Mo3 Nb3 W2 (Immm) (+1% biaxial strain in the (001) plane) was studied in PET-OMat-S (machine-learned potential), where its volume per atom equals 16.9 Å^3/atom.
Within DFT-r2SCAN, Co2 Sc1 Sn1 (Fm-3m) is found to have a volume per atom of 14.7 Å^3/atom. As measured, it has a volume of 14.81 Å³/atom (diffraction).